Computed values

Task: estimate the HSE06@PBE result for H2ZrTeO6 (space group R-3, No. 148) (under 4 GPa).
Answer: calculated direct band gap 5.233 eV

Task: estimate the DFT (PBEsol) result for Si2CGe (space group Pm, No. 6) (under 4.5 GPa).
Answer: a-axis lattice constant 5.710 Å, cell length b 3.415 Å, c 6.069 Å, theoretical density 3.952 g/cc, avg. NN distance r_NN 2.030 Å and smallest first-neighbour distance of silicon 1.898 Å

Task: estimate the DFT (PBE) result for Ag3CuAl8 (space group C222).
Answer: V/N 17.2 Å^3/atom

Task: estimate the MACE-MPA-0+D3(BJ) (machine-learned potential) result for K2Hg2BiSb (space group P-6m2, No. 187) (under 1 GPa) (remark: doubtful: it relaxed to a cell whose proportions differ from the given one's by over 8%).
Answer: V/N 31.6 Å^3/atom

Q: What does rev-vdW-DF2 give for WMo3S8 (space group P-6m2, No. 187)?
A: The formation enthalpy is -1.04 eV per atom.

Q: What does DFT (PBE) give for Sr2Au3Sb3O8 (space group R32)?
A: The V/N is 15.8 Å^3/atom.

Q: What does DFT (PBE) give for GeSi5N8 (space group I-4, No. 82) (+1.5% (001) biaxial strain)?
A: The V/N is 10.2 Å^3/atom.

Task: estimate the PBE+D3 result for CaIn2Si2 (space group P4mm, No. 99) (+3% (001) biaxial strain).
Answer: V/N 28.7 Å^3/atom

As measured, SnO (P4/nmm) has a volume of 18.13 Å³/atom (296 K, diffraction).
Q: What does r²SCAN+D3(BJ) give for tin monoxide (SnO) (space group Pmn2_1, No. 31)?
A: The V/N is 19.0 Å^3/atom.

Q: What does GLLB-SC give for CdZnTiSe4 (space group I-4, No. 82)?
A: The calculated direct band gap is 2.080 eV.

Q: What does GW (G0W0 from PBE) give for SiPCl (space group Ima2, No. 46)?
A: The calculated direct band gap is 2.891 eV.

Task: estimate the GLLB-SC result for cubic SrZrO3 (space group Pm-3m).
Answer: calculated energy gap 6.37 eV

Q: What does r²SCAN+D3(BJ) give for CsCl-type lithium auride?
A: The V/N is 14.5 Å^3/atom.

Q: What does PET-OMAD-S (machine-learned potential) give for In2GaAl4As7 (space group Imm2) (remark: without LO-TO splitting)?
A: The highest-frequency Γ mode without LO–TO splitting is 355 cm⁻¹.

Task: estimate the DFT (PBEsol) result for EuHfO2Cl2 (space group P4mm, No. 99).
Answer: formation enthalpy -2.82 eV per atom

Task: estimate the DFT (PBEsol) result for HfCo6Ge6 (space group P6/mmm) (+2% uniaxial strain along [11-20]).
Answer: V/N 12.8 Å^3/atom

Q: What does DFT (PBE) give for HfW3Mo2N6 (space group P-3m1, No. 164)?
A: The near-Fermi-level density of states (DOS, window half-width ≈ 0.4 eV) is 0.391 states/eV per atom.

Task: estimate the DFT (PBE) result for Sc3Ga2Al3N8 (space group P3m1, No. 156).
Answer: theoretical density 3.918 g/cc, avg. NN distance r_NN 1.967 Å, a-axis lattice constant 3.291 Å, c 21.12 Å and mean bond length between the Sc site and its 4 nearest neighbours 2.062 Å

Task: estimate the DFT (PBEsol) result for V3MoO6 (space group R3, No. 146).
Answer: V/N 9.7 Å^3/atom

Task: estimate the PET-OMat-S (machine-learned potential) result for TaSi2C2Sn (space group P3m1, No. 156).
Answer: lowest Γ-point phonon frequency excluding acoustic modes (imaginary reported as negative) 67.49 cm⁻¹

Task: estimate the EAM (force field) result for W2Mo3 (space group C2/m, No. 12) (+0.75% uniaxial deformation along [100]).
Answer: strain-induced change in total energy 1.018 meV atom⁻¹ and uniaxial normal stress (compression negative) 2.749 GPa

Experimentally, unstrained K2ReBr6 (Fm-3m) has a volume of 31.65 Å³/atom (diffraction).
Task: estimate the DFT (PBE) result for cubic potassium hexabromorhenate (+2.4% (001) biaxial strain) (remark: not the ground state).
Answer: V/N 34.3 Å^3/atom

Experimentally, K3MoF6 ((NH4)3FeF6 type, Fm-3m) at ambient pressure has a = 8.784 Å (single crystal, X-ray diffraction) and a density of 3.23 g/cm³.
Q: What does DFT (PBEsol) give for K3MoF6 (space group Fm-3m) (at 10 GPa)?
A: The a-axis lattice constant is 8.494 Å, the theoretical density is 3.546 g/cc, the avg. NN distance r_NN is 2.216 Å, the smallest first-neighbour distance of fluorine is 1.983 Å, the maximum first-shell bond length around fluorine is 1.983 Å and the volume strain ε_V is -15.20 %.

Task: estimate the DFT (PBE) result for SnHfO4 (space group Cmmm, No. 65).
Answer: calculated direct band gap 2.423 eV

Q: What does PET-MAD-S 1.6+D3(BJ) (machine-learned potential) give for Mg2SnGeN4 (space group Pc, No. 7) (+1.5% (100) biaxial strain)?
A: The V/N is 13.0 Å^3/atom.

Q: What does PET-OMAD-S (machine-learned potential) give for Ge5Si (space group Imm2, No. 44) (+1.5% (001) biaxial strain)?
A: The strain-induced change in total energy is 3.501 meV atom⁻¹ and the ⟨σ_∥⟩ (tension positive) is 1.658 GPa.

Task: estimate the PBE+U result for Ba2CoGaO5 (space group Ima2, No. 46).
Answer: total magnetic moment per atom 0.36 Bohr magnetons per atom

Task: estimate the SCAN result for lanthanum aluminate (LaAlO3) (space group P3m1, No. 156).
Answer: electron effective mass m* 0.59 m0

Task: estimate the DFT (PBEsol) result for Rb2AgSb (space group Cmcm, No. 63) (+1.6% (100) biaxial strain, out-of-plane dimension fixed).
Answer: electron effective mass m* 0.26 m0

Task: estimate the DFT (PBE) result for Ba2TiTaO6 (space group P4/mmm) (on the lattice of Ba2HfTaO6).
Answer: total magnetic moment per atom 0.06 Bohr magnetons per atom

Task: estimate the DFT (r2SCAN) result for ScAlGa2O6 (space group R3, No. 146).
Answer: electron effective mass m* 0.39 m0

Task: estimate the DFT (LDA) result for K2GaBO4 (space group F-43m, No. 216) (under 7.5 GPa).
Answer: calculated energy gap 3.48 eV